Computed values

At the PBEsol level, B20 manganese monosilicide [P2<sub>1</sub>3] (biaxial ε<sub>∥</sub> = +0.5%, (001) plane) shows a mean atomic volume of 11.3 A^3/atom. In experiments on unstrained MnSi (P213), the volume is 11.84 Å³/atom (diffraction).
At the PBE+D3(BJ) level, zinc telluride (biaxial ε<sub>∥</sub> = +1.6%, (001) plane) shows a mean atomic volume of 28.5 A^3/atom. Experimentally, unstrained ZnTe (F-43m) has a volume of 28.22 Å³/atom (diffraction).
According to PET-OMat-S (machine-learned potential), InGa<sub>2</sub>Al<sub>3</sub>N<sub>6</sub> (indium gallium aluminum nitride) [Cm] has a mean atomic volume of 11.8 A^3/atom.
At the vdW-DF level, In<sub>3</sub>Ga<sub>3</sub>As<sub>4</sub>Sb<sub>2</sub> [Cm] shows a mean atomic volume of 30.6 A^3/atom.
At the PET-OMAD-S (machine-learned potential) level, Sn<sub>3</sub>TeSe<sub>3</sub>S<sub>2</sub> [R3] shows a mean atomic volume of 25.9 A^3/atom.
At the SevenNet-l3i5 (machine-learned potential) level, SiSn [P6<sub>3</sub>mc] shows a mean atomic volume of 28.2 A^3/atom.
At the PBE level, intermetallic Co<sub>2</sub>Ni<sub>2</sub>Cu<sub>4</sub>Al<sub>7</sub> [P3m1] (biaxial ε<sub>∥</sub> = -3.6%, (0001) plane) shows a mean atomic volume of 13.5 A^3/atom.
At the PET-OMat-S (machine-learned potential) level, Ge5SSeTe3 [Cm] (+3% uniaxial strain along [010]) shows a mean atomic volume of 26.3 A^3/atom.
At the PBEsol level, Si2N2O [Cmc21] shows a mean atomic volume of 12.0 A^3/atom. As measured, it has a volume of 11.70 Å³/atom (diffraction).
According to PBEsol, Sr<sub>2</sub>ZrNbO<sub>6</sub> (strontium zirconium niobium oxide) [P4/mmm] (initial structure: P4/mmm) has a mean atomic volume of 13.5 A^3/atom.
According to MACE-MPA-0+D3(BJ) (machine-learned potential), AlGa<sub>3</sub>O<sub>6</sub> (aluminum gallium oxide) [Cm] has a mean atomic volume of 10.3 A^3/atom.
At the rev-vdW-DF2 level, GeSi<sub>4</sub>C<sub>4</sub>Sn [P3m1] (biaxial ε<sub>∥</sub> = -0.75%, (0001) plane) shows a mean atomic volume of 13.2 A^3/atom.
At the r2SCAN level, calcium hexaboride [Pm-3m] (under uniaxial strain of -2.25% in the [001] direction) shows a mean atomic volume of 9.9 A^3/atom. Experimentally, unstrained CaB6 (Pm-3m) has a volume of 10.17 Å³/atom (diffraction).
At the r2SCAN level, intermetallic TiWRu<sub>2</sub> [P4/mmm] shows a mean atomic volume of 14.5 A^3/atom.
At the rVV10 level, MoAsF [R3m] shows a mean atomic volume of 16.8 A^3/atom.
At the PET-OMat-S (machine-learned potential) level, CrCdSTe [P3m1] shows a mean atomic volume of 22.3 A^3/atom.
At the PBEsol level, Sn<sub>4</sub>S<sub>5</sub>Se<sub>3</sub> [Cm] (biaxial ε<sub>∥</sub> = -1.5%, (100) plane) shows a mean atomic volume of 24.0 A^3/atom.
According to SevenNet-0 (machine-learned potential), CaZnFe<sub>4</sub>O<sub>8</sub> (calcium zinc iron oxide) [R3m] (under uniaxial strain of -3% in the [1-100] direction) has a mean atomic volume of 11.7 A^3/atom.
According to rev-vdW-DF2, WReSe<sub>3</sub>Te [P3m1] has a mean atomic volume of 21.9 A^3/atom.
According to PET-MAD-S 1.6 (machine-learned potential), Ta<sub>3</sub>Nb<sub>2</sub>C<sub>5</sub> (tantalum niobium carbide) [R-3m] (biaxial ε<sub>∥</sub> = +0.5%, (0001) plane) has a mean atomic volume of 11.3 A^3/atom.
According to PET-MAD-S 1.6 (machine-learned potential), In<sub>4</sub>AlGaPAs<sub>5</sub> [Cm] has a mean atomic volume of 26.0 A^3/atom.
At the PET-MAD-S 1.6+D3(BJ) (machine-learned potential) level, titanium dioxide [P3<sub>1</sub>21] (under uniaxial strain of +1% in the [0001] direction) shows a mean atomic volume of 19.6 A^3/atom. Measurements on unstrained TiO2 (P42/mnm) find a volume of 10.41 Å³/atom (diffraction).
At the PBEsol level, Ba<sub>3</sub>ZrTi<sub>2</sub>O<sub>9</sub> (barium zirconium titanium oxide) [Pmm2] (pressurized to 5 GPa) shows a mean atomic volume of 13.0 A^3/atom.
At the LDA level, HfZr<sub>2</sub>TiO<sub>8</sub> (hafnium zirconium titanium oxide) [Pm] (under uniaxial strain of +1% in the [001] direction) shows a mean atomic volume of 19.4 A^3/atom.